Relaxed structures from a DFT study of interstitial Ta in BeO (P63mc)

They can include metastable forms and reference structures, such as a clean host or a free molecule. Learned potentials proposed many of the starting structures, and made any amorphous part.

A periodic cell (Be112O112Ta, charge +5), relaxed in r2SCAN:
225
Lattice="-1.3454 11.6517 -4.3705 -9.4179 6.991 4.3705 9.4179 -2.3303 8.741" pbc="T T T"
O -1.344 8.546 -2.72
O -2.694 10.87 -2.72
O -0.005 10.875 -2.726
O -4.038 13.203 -2.734
Be -1.345 10.09 -2.187
Be -2.671 12.41 -2.162
O 1.322 10.094 -0.552
O -0.001 3.104 -0.534
O -1.34 5.451 -0.527
O -2.687 7.769 -0.53
O 0.005 7.775 -0.525
O -4.037 10.094 -0.527
O -1.359 10.097 -0.542
O -5.382 12.424 -0.545
O -2.694 12.423 -0.538
O -6.727 14.758 -0.524
Be 1.326 8.535 -0.06
Be 0.063 1.568 0.018
Be -1.296 3.929 0.019
Be -2.684 6.231 0.008
Be 0.005 6.216 -0.005
Be -4.032 8.542 0.01
Be -1.357 8.548 -0.007
Be -5.378 10.87 0.013
Be -2.704 10.873 0.005
Be -0.064 10.897 -0.037
Be -6.724 13.195 0.006
Be -4.035 13.189 -0.002
Be -1.359 13.208 -0.004
Be -8.079 15.539 -0.005
Be -5.379 15.501 -0.033
O -0.006 1.545 1.646
O -1.348 3.879 1.649
O 1.333 3.862 1.645
O 2.671 6.134 1.633
O 4.044 8.293 1.63
O -5.381 10.877 1.649
O -2.71 10.874 1.648
O -0.078 10.897 1.634
O 2.474 11.007 1.633
O -6.721 13.205 1.646
O -4.038 13.201 1.641
O -1.36 13.214 1.647
O -8.073 15.541 1.645
O -4.038 3.889 1.665
O -5.374 6.212 1.66
O -2.692 6.212 1.661
O 0.003 6.213 1.653
O -6.696 8.546 1.651
O -4.029 8.544 1.652
O -1.343 8.546 1.652
O 1.387 8.567 1.679
O -8.054 10.884 1.652
O -9.401 13.231 1.653
O -5.381 15.533 1.666
Ta 4.131 10.154 1.787
Be 2.596 7.577 2.105
Be 1.134 10.108 2.103
Be -6.755 14.738 2.137
Be -4.005 14.732 2.14
Be -8.104 17.079 2.137
Be 1.345 0.777 2.176
Be -2.689 3.124 2.204
Be -0.001 3.093 2.187
Be 2.685 3.1 2.174
Be -1.354 5.429 2.178
Be 1.313 5.379 2.178
Be 4.05 5.38 2.179
Be -4.036 5.452 2.191
Be -0.063 7.732 2.179
Be -5.366 7.775 2.181
Be -2.706 7.768 2.175
Be -6.712 10.101 2.186
Be -4.049 10.098 2.18
Be -1.412 10.096 2.179
Be -8.067 12.431 2.178
Be -5.378 12.418 2.175
Be -2.699 12.422 2.175
Be -0.041 12.466 2.18
Be -9.421 14.767 2.178
Be 2.57 9.245 3.641
O 1.342 0.781 3.831
O 4.033 0.809 3.811
O -2.695 3.096 3.833
O -0.005 3.101 3.83
O 2.685 3.119 3.83
O 5.386 3.111 3.838
O -6.727 5.439 3.836
O -1.356 5.42 3.832
O 1.336 5.434 3.832
O 4.036 5.439 3.835
O -0.064 7.73 3.832
O 5.426 7.724 3.833
O -8.061 7.765 3.836
O -5.384 7.768 3.835
O -2.706 7.764 3.833
O 2.674 7.779 3.842
O 3.886 10.012 3.752
O -6.727 10.097 3.835
O -4.04 10.095 3.831
O -1.351 10.09 3.834
O 1.348 10.065 3.847
O -8.081 12.42 3.829
O -5.377 12.423 3.832
O -2.681 12.416 3.83
O 0.003 12.425 3.836
O -6.744 14.742 3.818
O -4.011 14.739 3.809
O -4.038 5.434 3.88
Be 3.904 -0.689 4.155
Be -5.373 15.377 4.157
Be 5.385 1.586 4.34
Be -5.412 6.235 4.326
Be -2.672 6.225 4.325
Be -6.737 13.138 4.332
Be 2.655 1.593 4.353
Be -1.345 3.863 4.355
Be 1.331 3.867 4.367
Be 4.036 3.869 4.369
Be 2.679 6.09 4.41
Be 5.418 6.134 4.394
Be -8.065 6.217 4.368
Be -0.028 6.157 4.372
Be -1.411 8.546 4.372
Be 6.779 8.527 4.402
Be -6.722 8.553 4.363
Be -4.052 8.552 4.351
Be -8.064 10.867 4.365
Be -5.383 10.859 4.362
Be -2.714 10.868 4.367
Be -0.118 10.928 4.412
Be -4.019 13.152 4.352
Be -1.359 13.213 4.367
Be 4.189 8.3 4.526
Be 2.562 11.123 4.526
Be 1.062 8.403 4.577
O 5.39 1.517 6.023
O 2.654 1.606 6.016
O -1.344 3.878 6.004
O 1.335 3.901 6.016
O 4.039 3.884 6.021
O 6.732 3.886 6.025
O -5.385 6.217 6.036
O -2.688 6.216 6.039
O 0 6.217 6.014
O 2.693 6.215 6.016
O 5.386 6.209 6.023
O -6.733 8.543 6.014
O -4.039 8.547 6.006
O -1.341 8.542 6.016
O 4.042 8.528 6.036
O -5.379 10.855 6.019
O -2.68 10.855 6.017
O 0.003 10.875 6.016
O 2.681 10.888 6.038
O -4.009 13.146 6.014
O -1.343 13.205 6.018
O 1.345 13.21 6.024
O -2.718 15.56 6.02
O 1.321 8.531 6.073
Be -4.039 5.438 6.161
Be 0.002 3.107 6.545
Be -1.314 5.408 6.508
Be -5.387 7.807 6.509
Be -2.7 7.81 6.509
Be -4.034 10.097 6.546
Be 3.968 0.974 6.59
Be 6.82 0.99 6.601
Be 2.668 3.158 6.558
Be 5.389 3.161 6.566
Be 8.106 3.167 6.564
Be 1.343 5.434 6.564
Be 4.049 5.433 6.574
Be 6.739 5.439 6.567
Be -0.044 7.74 6.616
Be 2.688 7.739 6.609
Be 5.419 7.74 6.606
Be -1.35 10.095 6.566
Be 1.32 10.108 6.611
Be 4.046 10.1 6.581
Be -2.659 12.381 6.556
Be 0.002 12.439 6.571
Be 2.687 12.47 6.601
Be -3.899 14.6 6.587
Be -1.297 14.737 6.56
O 8.078 -1.557 8.202
O 4.024 0.834 8.209
O 6.729 0.783 8.207
O 0.006 3.108 8.206
O 2.687 3.129 8.208
O 5.388 3.113 8.206
O -1.304 5.425 8.17
O 1.363 5.444 8.201
O 4.045 5.438 8.207
O -2.679 7.809 8.172
O -0.005 7.764 8.23
O 2.693 7.766 8.214
O -1.33 10.109 8.204
O 1.346 10.099 8.216
O -2.674 12.411 8.205
O 0.006 12.433 8.204
O -1.338 14.759 8.199
O -4.017 5.449 8.517
Be -2.526 6.309 8.478
Be -1.315 3.869 8.709
Be 1.35 3.9 8.742
Be 0.062 6.22 8.745
Be -1.309 8.594 8.748
Be -2.675 10.87 8.745
Be -1.333 13.197 8.746
Be 6.955 -0.648 8.843
Be 2.643 1.624 8.765
Be 5.396 1.61 8.779
Be 4.039 3.901 8.751
Be 2.712 6.213 8.753
Be 1.36 8.548 8.76
Be 0.008 10.891 8.752
O 1.351 3.886 10.392
O 0.09 6.221 10.393
O -2.371 6.399 10.351
O -1.293 8.619 10.396
Be 2.697 3.118 10.929
Be 1.416 5.439 10.931
Be 0.049 7.793 10.932
Be -1.114 5.41 10.969

A periodic cell (Be52O52Ta, charge +2, net moment 3 μB), relaxed in r2SCAN with forces of up to 0.15 eV/Å left:
105
Lattice="6.7271 6.991 0 -2.6908 9.3213 0 4.0363 2.3303 8.741" pbc="T T T"
Be 0.022 6.219 0.012
Be 2.716 6.211 0.016
Be -1.328 8.533 0.008
Be 1.356 8.551 0.003
Be 0.025 10.87 0.015
Be 2.698 10.877 0.048
Be 1.368 13.201 0.012
Be 4.05 13.207 0.007
Be 1.378 3.889 0.06
Be 5.408 6.197 0.057
Be 0.107 1.494 0.242
Be 3.976 8.502 0.238
Be 5.389 10.973 0.24
O 1.359 8.549 1.646
O 4.063 13.204 1.649
O 4.053 3.881 1.7
O 0.019 6.219 1.676
O 2.712 6.219 1.708
O 5.407 6.179 1.73
O -1.326 8.539 1.652
O 0.013 10.865 1.68
O 2.684 10.883 1.7
O 1.394 3.902 1.764
O 4.03 8.538 1.806
O 6.778 8.515 1.807
O 5.386 10.915 1.809
Be 2.719 3.078 2.155
Be 4.071 5.436 2.154
Be 1.35 5.459 2.157
Be 0.019 7.789 2.167
Be 2.679 7.798 2.215
Be 5.399 7.757 2.232
Be -1.315 10.06 2.235
Be 1.372 10.091 2.185
Be 6.727 10.089 2.211
Be 2.741 12.413 2.167
Be 5.386 12.456 2.232
Be 4.077 14.739 2.186
Be 4.028 10.114 2.257
O 0.017 7.807 3.825
O 2.697 7.814 3.831
O 1.385 10.073 3.834
O 6.701 10.079 3.841
O 2.759 12.4 3.803
O 4.098 14.74 3.839
O 2.715 3.053 3.905
O 1.328 5.469 3.905
O 4.09 5.452 3.906
O 8.077 7.731 3.865
O 5.407 7.787 3.87
O 4.047 10.101 3.898
O 5.374 12.441 3.86
Be 1.282 3.84 4.174
Be 4.147 3.825 4.174
Be 2.713 6.312 4.189
Be 5.564 6.293 4.3
Be 0.025 10.689 4.307
Be 6.598 13.308 4.301
Be 1.367 8.549 4.396
Be 6.742 8.548 4.402
Be 4.061 8.564 4.401
Be 2.72 10.858 4.395
Be 5.376 10.878 4.4
Be 4.052 13.2 4.4
Be 5.406 15.526 4.412
Be 2.712 2.956 5.679
Be 4.19 5.503 5.681
Be 7.968 12.507 5.685
O 4.139 3.828 5.816
O 2.713 6.305 5.823
O 8.02 10.838 5.821
O 5.479 6.25 5.962
O 1.37 8.537 6.044
O 2.706 10.87 6.044
O 5.403 10.882 6.049
O 4.044 13.204 6.047
O 6.678 13.254 5.957
O 6.748 17.779 5.962
O 4.063 8.539 6.051
O 6.755 8.553 6.054
O 5.401 15.531 6.056
Be 2.716 7.806 6.586
Be 5.408 7.777 6.588
Be 8.083 7.756 6.592
Be 1.375 10.088 6.585
Be 4.057 10.096 6.578
Be 6.715 10.085 6.586
Be 2.742 12.402 6.586
Be 5.39 12.428 6.582
Be 4.069 14.75 6.593
Be 6.746 14.773 6.591
Ta 2.728 4.657 7.205
O 6.74 5.439 8.242
O 2.714 7.756 8.232
O 5.407 7.759 8.241
O 8.098 7.768 8.24
O 4.055 10.094 8.22
O 6.758 10.1 8.239
O 2.704 12.43 8.233
O 5.403 12.434 8.217
O 6.743 14.752 8.228
O 8.085 17.09 8.219
O 8.09 12.428 8.537
O 4.062 5.439 8.582
O 9.439 10.091 8.559

A periodic cell (Be52O52Ta, charge -4, net moment 1 μB), relaxed in r2SCAN with forces of up to 0.41 eV/Å left:
105
Lattice="6.7271 6.991 0 -2.6908 9.3213 0 4.0363 2.3303 8.741" pbc="T T T"
Be 1.314 3.941 0.014
Be 2.77 6.362 0.032
Be 1.234 8.601 0.02
Be 0.022 10.908 0.002
Be 2.621 11.028 0.002
Be 1.31 13.259 0.014
Be 5.302 10.211 0.213
Ta 5.092 7.883 1.186
O 0.429 1.634 1.346
O 5.474 5.792 1.313
O 3.291 8.912 1.501
O 1.367 3.964 1.608
O 3.968 3.96 1.642
O -0.032 6.245 1.625
O -1.419 8.535 1.585
O 1.03 8.67 1.561
O 0.044 10.937 1.64
O 2.531 11.094 1.563
O 4.071 13.168 1.632
O 2.572 6.224 1.663
O 5.374 10.973 1.692
Be 2.645 3.171 2.117
Be 1.292 5.435 2.139
Be 4.076 5.633 2.121
Be -0.064 7.79 2.112
Be -1.28 10.095 2.101
Be 1.375 10.129 2.083
Be 5.381 12.436 2.131
Be 2.644 12.504 2.119
Be 4.026 14.731 2.101
Be 6.377 9.75 2.176
Be 4.313 9.838 2.28
Be 3.093 7.622 2.353
Be 5.236 7.891 3.108
O 2.671 3.124 3.812
O 1.318 5.453 3.836
O -0.05 7.784 3.793
O 8.057 7.779 3.796
O 1.349 10.108 3.784
O 5.371 12.448 3.822
O 2.676 12.464 3.8
O 4.001 14.768 3.802
O 4.028 5.454 3.854
O 2.643 7.778 3.918
O 4.01 10.125 3.901
O 6.724 10.091 3.873
Be 1.332 3.901 4.331
Be 4.02 3.904 4.309
Be 1.3 8.555 4.303
Be 0.005 10.876 4.281
Be 2.672 10.908 4.292
Be 4.029 13.216 4.316
Be 6.7 13.229 4.324
Be 5.344 15.548 4.316
Be 2.669 6.219 4.375
Be 5.374 10.898 4.354
Be 5.369 6.151 4.466
O 5.399 7.778 4.49
Be 3.922 8.61 4.527
Be 6.8 8.601 4.48
O 4.053 3.902 5.937
O 2.679 10.902 5.944
O 6.732 17.825 5.904
O 2.686 6.23 5.997
O 1.308 8.535 5.953
O 5.367 10.914 5.987
O 8.096 10.908 6.016
O 4.045 13.226 5.956
O 6.696 13.246 5.953
O 5.346 15.546 5.96
O 5.39 6.148 6.093
O 3.957 8.608 6.115
O 6.807 8.625 6.091
Be 2.746 3.069 6.481
Be 4.018 5.451 6.544
Be 5.386 7.796 6.542
Be 8.076 7.773 6.513
Be 1.372 10.075 6.461
Be 2.711 12.436 6.48
Be 5.374 12.462 6.528
Be 8.053 12.492 6.515
Be 6.702 14.794 6.52
Be 2.658 7.772 6.625
Be 4.012 10.144 6.566
Be 6.726 10.158 6.552
Be 4.034 14.753 6.576
O 9.807 9.804 7.955
O 4.068 5.468 8.11
O 8.045 7.742 8.091
O 6.571 10.189 8.113
O 2.836 12.41 8.072
O 5.369 12.498 8.143
O 7.917 12.639 8.072
O 6.685 14.86 8.146
O 8.179 16.971 8.053
O 6.73 5.455 8.194
O 2.702 7.823 8.172
O 5.396 7.813 8.178
O 4.009 10.122 8.162
Be 9.502 8.304 8.502
Be 4.215 3.938 8.556
Be 4.01 8.53 8.7
Be 2.683 10.87 8.668
Be 7.623 11.239 8.73
Be 8.133 15.481 8.714

A periodic cell (Be112O112Ta, charge -4, net moment 1 μB), relaxed in r2SCAN with forces of up to 0.12 eV/Å left:
225
Lattice="-1.3454 11.6517 -4.3705 -9.4179 6.991 4.3705 9.4179 -2.3303 8.741" pbc="T T T"
O -1.358 8.553 -2.715
O 0.001 10.886 -2.729
O -4.034 13.208 -2.678
O -2.601 10.92 -2.582
Be -1.309 10.099 -2.136
Be -2.667 12.457 -2.147
O -0.077 7.756 -0.563
O 1.283 10.15 -0.569
O -0.003 3.115 -0.529
O -1.345 5.433 -0.528
O -2.7 7.75 -0.502
O -4.045 10.089 -0.533
O -1.349 10.084 -0.51
O -5.391 12.445 -0.509
O -2.687 12.442 -0.521
O -6.718 14.772 -0.523
Be -0.011 1.557 -0.04
Be -1.342 3.881 -0.005
Be -2.679 6.202 0.013
Be 0.017 6.218 0.001
Be -4.046 8.541 0.007
Be -1.37 8.531 0.031
Be 1.218 8.583 0.037
Be -5.388 10.865 -0.006
Be -2.7 10.86 -0.015
Be -0.022 10.898 0.023
Be -6.734 13.218 0.013
Be -4.034 13.203 -0.005
Be -8.075 15.547 -0.003
Be -5.37 15.539 0.035
O 3.291 8.881 1.532
O 0 1.572 1.648
O 1.322 3.885 1.647
O 1 8.663 1.578
O -2.715 10.841 1.613
O -5.388 10.856 1.627
O -0.095 10.937 1.649
O 2.468 11.082 1.594
O -6.729 13.226 1.636
O -4.03 13.156 1.592
O -1.342 13.223 1.606
O -8.094 15.56 1.619
O -4.029 3.88 1.663
O -1.352 3.883 1.657
O -5.335 6.205 1.667
O -2.7 6.197 1.661
O -0.042 6.207 1.652
O 2.601 6.165 1.692
O -6.7 8.548 1.667
O -4.06 8.535 1.656
O -1.456 8.526 1.66
O -8.057 10.923 1.666
O -9.41 13.224 1.652
O -5.356 15.536 1.682
Be 1.33 10.106 2.126
Be -5.395 12.413 2.139
Be -2.647 12.388 2.121
Be 1.343 0.791 2.175
Be -2.687 3.11 2.193
Be 0.005 3.114 2.169
Be 2.694 3.135 2.171
Be -4.021 5.425 2.201
Be -1.351 5.438 2.185
Be 1.316 5.443 2.188
Be 4.14 5.677 2.192
Be -5.388 7.768 2.191
Be -2.733 7.757 2.196
Be -0.067 7.782 2.178
Be -6.737 10.103 2.186
Be -4.047 10.091 2.181
Be -1.36 10.081 2.174
Be 0.006 12.446 2.171
Be -8.059 12.453 2.222
Be -3.958 14.711 2.169
Be -9.426 14.767 2.186
Be -6.748 14.78 2.177
Be -8.077 17.112 2.185
Be 4.293 9.828 2.313
Be 3.101 7.597 2.396
Be 5.244 7.846 3.148
O -3.575 14.427 3.637
O -2.52 12.245 3.723
O -5.383 12.362 3.733
O 1.331 0.802 3.821
O 3.993 0.888 3.804
O -2.689 3.115 3.84
O 0 3.121 3.818
O 2.672 3.144 3.826
O 5.375 3.155 3.836
O -6.713 5.437 3.834
O -4.033 5.431 3.847
O -1.35 5.444 3.83
O -0.016 7.746 3.84
O -8.076 7.764 3.834
O -5.39 7.766 3.832
O -2.708 7.754 3.839
O -1.307 10.03 3.828
O -6.738 10.09 3.83
O -4.027 10.076 3.829
O 1.355 10.087 3.835
O -8.073 12.442 3.843
O 0.065 12.402 3.827
O -6.901 14.813 3.751
O 1.335 5.444 3.852
O 4.047 5.436 3.906
O 2.661 7.76 3.973
O 4.014 10.104 3.957
Be -3.908 12.923 4.16
Be -1.285 13.173 4.319
Be 3.952 -0.631 4.4
Be 0.005 1.571 4.357
Be 2.672 1.608 4.368
Be 5.406 1.567 4.355
Be -1.335 3.898 4.359
Be 1.347 3.907 4.36
Be 4.034 3.89 4.362
Be -8.06 6.222 4.363
Be -5.385 6.222 4.37
Be -2.693 6.219 4.384
Be 0.004 6.218 4.374
Be 2.689 6.201 4.426
Be -4.045 8.539 4.381
Be -1.34 8.51 4.38
Be 1.317 8.543 4.36
Be -6.744 8.551 4.365
Be -2.632 10.788 4.378
Be 0.025 10.848 4.351
Be -8.07 10.907 4.366
Be -5.39 10.868 4.393
Be 2.677 10.89 4.351
Be 5.386 10.874 4.394
Be -6.568 13.355 4.448
Be -5.843 15.871 4.38
Be 5.39 6.115 4.518
O 5.404 7.755 4.543
Be 6.819 8.581 4.528
Be 3.928 8.598 4.581
Ta -4.314 14.853 5.571
O -3.886 12.734 5.722
O -2.216 15.618 5.766
O 2.647 1.643 6.016
O 5.37 1.601 6.024
O -1.306 3.906 5.968
O 1.365 3.919 5.996
O 4.036 3.887 6.037
O 6.746 3.88 6.029
O -5.406 6.238 5.984
O -2.692 6.227 6.005
O 0.018 6.225 6.009
O -4.05 8.538 6.004
O -1.323 8.513 6.013
O -6.751 8.551 6.005
O 1.329 8.55 6.045
O -5.403 10.822 6.013
O -2.611 10.758 6.028
O 0.024 10.859 6.016
O 2.682 10.894 6.043
O -1.284 13.166 5.992
O 1.376 13.2 6.027
O 6.705 -0.67 6.084
O 2.697 6.213 6.074
O 5.387 6.112 6.157
O 3.955 8.588 6.184
Be 4.009 0.824 6.538
Be 6.724 0.795 6.535
Be 0.042 3.107 6.515
Be -1.346 5.468 6.539
Be -5.394 7.798 6.549
Be 5.388 7.759 6.514
Be -4.044 10.105 6.546
Be -2.635 12.365 6.517
Be 0.027 12.409 6.542
Be -1.255 14.738 6.529
Be 2.691 3.137 6.561
Be 5.387 3.112 6.553
Be 8.089 3.102 6.557
Be 1.339 5.442 6.578
Be 4.025 5.408 6.617
Be 6.745 5.405 6.606
Be -4.048 5.492 6.555
Be -2.697 7.78 6.612
Be -0.005 7.762 6.575
Be 2.644 7.766 6.621
Be -1.31 10.046 6.572
Be 1.349 10.096 6.564
Be 4.016 10.133 6.607
Be 2.699 12.43 6.565
O 0.2 3.055 8.112
O -1.289 5.462 8.12
O -4.196 5.638 8.116
O 4.054 0.795 8.217
O 6.732 0.784 8.237
O 2.756 3.109 8.214
O 5.401 3.11 8.216
O 1.365 5.43 8.212
O 0.004 7.792 8.207
O 2.666 7.761 8.25
O -2.694 7.932 8.165
O -1.309 10.125 8.217
O 1.354 10.11 8.213
O -2.686 12.424 8.216
O 0.008 12.437 8.2
O -1.328 14.759 8.222
O 8.069 -1.586 8.272
O 4.026 5.428 8.251
Be -1.119 3.926 8.593
Be 5.396 1.549 8.74
Be 2.722 1.554 8.737
Be -1.377 8.531 8.742
Be -2.676 10.862 8.732
Be 0.009 10.882 8.749
Be -1.35 13.209 8.739
Be 1.416 3.879 8.755
Be 4.066 3.877 8.761
Be -0.018 6.231 8.79
Be 2.674 6.208 8.776
Be 1.325 8.553 8.773
Be -2.766 5.528 8.985
O 1.484 3.873 10.401
O 0.127 6.308 10.363
O -1.334 8.573 10.401
Be 2.745 3.104 10.933
Be 1.327 5.451 10.903
Be 0.001 7.756 10.915
Be -1.745 5.032 10.967

A periodic cell (Be52O52Ta, charge -3), relaxed in r2SCAN with forces of up to 0.18 eV/Å left:
105
Lattice="6.7271 6.991 0 -2.6908 9.3213 0 4.0363 2.3303 8.741" pbc="T T T"
Be 1.317 3.924 0.01
Be 1.252 8.591 0.034
Be 2.624 11.032 0
Be 1.313 13.252 0.005
Be 5.313 10.235 0.206
Ta 5.03 7.907 1.192
O 5.438 5.831 1.343
O 0.357 1.616 1.374
O 3.272 8.889 1.461
O 3.994 3.93 1.642
O 1.419 3.999 1.587
O 0.007 6.254 1.618
O 2.716 6.275 1.596
O -1.424 8.539 1.588
O 1.041 8.672 1.575
O 0.022 10.94 1.627
O 2.57 11.061 1.584
O 4.076 13.181 1.632
O 5.382 10.987 1.685
Be 2.645 3.163 2.12
Be 1.349 5.465 2.116
Be 4.075 5.494 2.137
Be -0.061 7.799 2.121
Be -1.293 10.098 2.106
Be 1.353 10.136 2.098
Be 2.671 12.482 2.134
Be 5.405 12.451 2.134
Be 4.021 14.733 2.107
Be 6.304 9.735 2.205
Be 4.231 9.922 2.245
Be 3.079 7.672 2.418
Be 5.201 7.923 3.107
O 2.673 3.126 3.807
O 1.337 5.465 3.808
O 4.031 5.451 3.838
O -0.058 7.79 3.796
O 8.054 7.781 3.796
O 1.341 10.113 3.791
O 5.378 12.447 3.818
O 2.681 12.465 3.805
O 3.998 14.771 3.801
O 2.623 7.784 3.937
O 3.997 10.129 3.896
O 6.713 10.084 3.861
Be 1.332 3.904 4.31
Be 4.022 3.896 4.321
Be 1.279 8.563 4.321
Be 0.001 10.881 4.289
Be 2.664 10.913 4.308
Be 4.035 13.215 4.321
Be 6.705 13.234 4.315
Be 5.34 15.551 4.321
Be 2.671 6.217 4.383
Be 5.371 10.899 4.356
Be 5.374 6.146 4.467
O 5.415 7.773 4.475
Be 3.91 8.618 4.534
Be 6.81 8.599 4.487
O 4.052 3.897 5.946
O 6.7 13.245 5.944
O 6.732 17.827 5.914
O 2.694 6.23 5.995
O 1.306 8.538 5.965
O 2.683 10.899 5.957
O 5.375 10.91 5.992
O 8.091 10.912 6.005
O 4.049 13.223 5.961
O 5.346 15.551 5.968
O 5.385 6.142 6.088
O 3.961 8.606 6.112
O 6.807 8.618 6.092
Be 2.739 3.07 6.48
Be 4.017 5.443 6.548
Be 5.379 7.785 6.505
Be 8.082 7.775 6.518
Be 1.374 10.075 6.467
Be 6.735 10.153 6.545
Be 2.714 12.436 6.485
Be 5.382 12.461 6.527
Be 8.056 12.499 6.5
Be 6.702 14.791 6.519
Be 2.658 7.772 6.624
Be 4.021 10.143 6.567
Be 4.037 14.75 6.572
O 9.781 9.796 7.968
O 4.069 5.452 8.119
O 8.043 7.772 8.116
O 6.622 10.143 8.125
O 2.825 12.41 8.085
O 7.926 12.655 8.061
O 8.186 16.97 8.068
O 6.735 5.454 8.19
O 2.709 7.82 8.174
O 5.384 7.8 8.157
O 4.026 10.122 8.166
O 5.381 12.486 8.152
O 6.686 14.864 8.154
Be 9.53 8.298 8.508
Be 4.202 3.921 8.565
Be 4.005 8.534 8.697
Be 6.698 8.602 8.686
Be 2.697 10.869 8.676
Be 7.614 11.275 8.693
Be 4.061 13.232 8.731
Be 8.142 15.474 8.715
